Computed values

According to MACE-MPA-0 (machine-learned potential), wurtzite gallium(III) nitride has an average volume per atom of 11.7 A^3/atom. As measured, GaN (P63mc) has a volume of 11.52 Å³/atom (diffraction).

According to PBEsol, Heusler MnRu2Si (space group Fm-3m) (remark: not the ground state) has a magnetic moment per atom of 0.75 μB per atom.

According to revPBE, Hf₂Si₂PCl (space group P4mm) has an average volume per atom of 17.4 A^3/atom.

At the r2SCAN level, CdGePBi (space group R3m) shows a theoretical bandgap of 0.00 eV.

According to revTPSS, Hf₂ZrTi₂N₅ (space group Imm2) (+3% (001) biaxial strain) has a density of states within about 0.2 eV of the Fermi energy of 0.376 states/eV per atom.

At the PET-OMat-S (machine-learned potential) level, CdHgSnSe4 (space group I-4) shows an average volume per atom of 30.2 A^3/atom.

According to PBE, NiCoIn (space group P6₃/mmc) (P = 4 GPa) has a density of states within about 0.2 eV of the Fermi energy of 1.210 states/eV per atom and a spin polarization P close to the Fermi level of -45.62 %.

At the PBEsol level, w-BN (space group P63mc) (-1.5% biaxial strain in the (0001) plane) shows a theoretical E_g^dir of 8.171 eV. Measurements on BN (hexagonal (layered), P63/mmc) find a smallest direct gap of 6.42 eV (film, 300 K, photocurrent excitation spectroscopy).

According to SevenNet-l3i5 (machine-learned potential), MnTiN2 (space group P63/mmc) (remark: not the ground state) has a G_Hill of 89.43 GPa, a Young's modulus (Voigt–Reuss–Hill average) of 240.1 GPa, an elastic constant C11 of 429.7 GPa, an elastic constant C12 of 206.0 GPa, an elastic constant C13 of 168.1 GPa and an elastic constant C33 of 357.4 GPa.

At the PET-OMAD-S+D3(BJ) (machine-learned potential) level, Be2InN2Cl (space group P-6m2) shows an E_form of -0.51 eV atom⁻¹.

At the LDA level, TiNbO₄ (space group I4₁/a) (remark: doubtful: it includes the strain energy of another functional's geometry) shows an E_form of -3.08 eV atom⁻¹.

According to PBEsol, beta-lithium beryllium silicate (uniaxially strained by +2.25% along [010]) has a strain energy per atom of 2.223 meV/atom and a tension-positive uniaxial stress of 3.876 GPa.

At the PBE level, InAlO3 (space group R3) shows an electron effective mass of 0.27 m0.

At the PBE level, Mg₂PCl (space group R3m) (-2.4% (0001) biaxial strain) shows a strain energy per atom of 9.390 meV/atom and a mean in-plane normal stress in the tension-positive convention of -2.455 GPa.

According to r2SCAN, ScAlIn₂O₆ (space group R3) (-1.2% (101̄0) biaxial strain) has a strain energy per atom of 3.470 meV/atom and a mean in-plane normal stress in the tension-positive convention of -3.823 GPa.

According to PBE, HgZnTe2 (space group P3m1) has an average volume per atom of 33.0 A^3/atom.

According to PBE, CaFe₂P₂ (space group I4/mmm) has a theoretical bandgap of 0.00 eV.

According to PBE, Rb₃K₃Au₂O₂ (space group P4̄m2) (uniaxially strained by +1.2% along [110]) has a lattice parameter a of 5.500 Å, a lattice parameter c of 10.91 Å, a ρ of 4.022 g/cc, a mean nearest-neighbour distance of 2.941 Å, a shortest bond length from K to its first coordination sphere of 2.644 Å and a distance from potassium to the furthest atom in its first coordination sphere of 2.750 Å.

At the PBE level, an atomically thin sheet of SnGeSe₂ (uniaxial strain ε_xx = -1%, x ∥ shortest lattice vector) (remark: doubtful: the k-points may have missed a band edge, or a crossing of bands) shows a theoretical E_g^dir of 1.260 eV.

At the PBE level, WAl₁₂ (space group Im3̄) shows a density of states within about 0.4 eV of the Fermi energy of 0.325 states/eV per atom.

At the HSEsol level, Pb₅CdTe₆ (space group C2/m) (+4.5% uniaxial deformation along [010], cell otherwise fixed) shows a theoretical E_g^dir of 1.343 eV.

According to PBE, HfSi₃O₈ (space group C2/m) has an electron effective mass of 0.86 m0.

According to CHGNet 0.3.0 (machine-learned potential), TeMoO6 (space group P4/mmm) has a G_Hill of 94.48 GPa, a Young's modulus (Voigt–Reuss–Hill average) of 238.9 GPa, an elastic constant C11 of 291.8 GPa, an elastic constant C12 of 186.7 GPa, an elastic constant C13 of 27.55 GPa and an elastic constant C33 of 452.9 GPa.

At the revPBE level, WMo₃N₄ (space group P6̄m2) (remark: doubtful: it includes the strain energy of another functional's geometry) shows an E_form of -0.22 eV atom⁻¹.